With PBEsol, we obtain for orthorhombic HfGeSi (F222, No. 22) a formation energy per atom of -0.56 eV per atom.
With revTPSS, we obtain for rhombohedral ordered Ta₀.₂₅Nb₀.₇₅N (R3̄m, No. 166) (P = 2 GPa) a cell volume per atom of 10.6 Å^3/atom.
Calculations on trigonal CuAgCl₂ (P3m1, No. 156) with GFN1-xTB (tight binding) yield a lowest Γ-point phonon frequency excluding acoustic modes (imaginary reported as negative) of 40.95 cm⁻¹.
With PET-MAD-S 1.6+D3(BJ) (machine-learned potential), we obtain for KAgTe (P4/nmm) (+1.5% uniaxial strain along [100]) a strain energy per atom of 0.822 meV/atom and a longitudinal stress in uniaxial tension (+) or compression (−) of 0.605 GPa.
Calculations on CdHgZnTe3 (Cm) with MACE-MPA-0+D3(BJ) (machine-learned potential) yield an incompressibility of 44 GPa.
With PBEsol, we obtain for AlB2-type niobium diboride (ε_biax = -1.2% in the (0001) plane) an a-axis lattice constant of 3.059 Å, a unit cell dimension c of 3.319 Å, a ρ of 7.071 g/cm^3, a mean distance to the closest neighbouring atom of 1.985 Å, a minimum distance from B to its nearest neighbors of 1.766 Å and a longest B bond length in the first coordination shell of 1.766 Å. Measurements on unstrained NbB2 (hexagonal, P6/mmm) find a = 3.09, c = 3.3 Å and a density of 6.97 g/cm³.
With PBE, we obtain for orthorhombic InSbTe₄ (Cmmm, No. 65) a cell volume per atom of 37.8 Å^3/atom.
With PBEsol+SOC, we obtain for a nanosheet of TiGePTe₂ (biaxially strained in plane by +2%) (remark: doubtful) a WF of 5.05 eV.
With PBE, we obtain for tetragonal ordered Mg₂Si₀.₅Ge₀.₅ (P4/mmm, No. 123) a shear modulus (VRH average) of 44.15 GPa, an E_VRH of 103.7 GPa, a single-crystal elastic constant C11 of 113.0 GPa, a single-crystal elastic constant C12 of 22.14 GPa, a single-crystal elastic constant C13 of 22.98 GPa and a single-crystal elastic constant C33 of 114.7 GPa.
With PBEsol, we obtain for W3MoO12 (I4mm) (at 6 GPa) a volumetric change of -3.179 %.
Calculations on wurtzite aluminum nitride (ε_biax = +1.6% in the (112̄0) plane) with PET-OMat-S (machine-learned potential) yield a cell volume per atom of 10.9 Å^3/atom. In experiments on unstrained AlN (P63mc), the volume is 10.43 Å³/atom (diffraction).
With LDA, we obtain for rhombohedral WSeTe (R3m, No. 160) a cell volume per atom of 21.6 Å^3/atom.
With PBE, we obtain for cubic AuCa₂N (Fm3̄m, No. 225) (P = 5 GPa) (remark: doubtful: the gap is so narrow that the bands may be inverted) an electron effective mass of 0.13 m_e.
Calculations on orthorhombic ordered AlP₀.₂₅As₀.₇₅ (Pmm2, No. 25) with GW (G0W0 from PBE) yield a calculated band gap of 1.94 eV.
Calculations on orthorhombic TiWS₄ (Imma, No. 74) (P = 20 GPa) with GFN1-xTB (tight binding) yield an electronic density of states near the Fermi level (within about 0.4 eV) of 0.717 states/eV per atom.
Calculations on Ge7Si (Pmm2) (-3% biaxial strain in the (100) plane) with PET-MAD-S 1.6 (machine-learned potential) yield a strain energy per atom of 18.19 meV/atom and a direction-averaged in-plane stress σ_ip (positive for tension) of -4.471 GPa.
With PBEsol, we obtain for a sheet of InS (-1.5% biaxial strain in its plane) (remark: without LO-TO splitting) a highest Γ-point phonon frequency of 301 cm⁻¹.
With PET-OMat-S (machine-learned potential), we obtain for tetragonal Al₂NiTa (I4/mmm, No. 139) a formation energy per atom of -0.10 eV per atom.
Calculations on rhombohedral ordered W₀.₅Mo₀.₅ (R3̄m, No. 166) (at the lattice parameters of NbMo) with LAK yield an electronic density of states near the Fermi level (within about 0.2 eV) of 0.632 states/eV per atom and a mean magnitude of the group velocity on the Fermi surface of 7.435 10⁵ m/s.
With PBE, we obtain for monoclinic TiGe₃O₈ (C2/m, No. 12) (ε_biax = +2% in the (010) plane) a hole conductivity effective mass (directional harmonic mean) of 1.554 m_e.
With PBE, we obtain for monoclinic ordered TiSi₀.₆₂₅Ge₀.₃₇₅ (C2/m, No. 12) (under biaxial strain of -3% in the (100) plane, other dimensions fixed) a mean distance to the closest neighbouring atom of 2.559 Å, a minimum distance from Ti to its nearest neighbors of 2.535 Å and a longest Ti bond length in the first coordination shell of 3.060 Å.
With PBEsol, we obtain for antifluorite potassium telluride (P = 4 GPa) a calculated direct gap E_g,dir of 2.753 eV.
Calculations on Mg6LaAg (Amm2) (at 1.5 GPa) with r2SCAN (remark: doubtful) yield a D(E_F) of 0.346 states/eV per atom.
Calculations on orthorhombic ordered Sn₀.₅Si₀.₅S₂ (Fmm2, No. 42) with MACE-MPA-0 (machine-learned potential) yield a formation energy per atom of -0.43 eV per atom.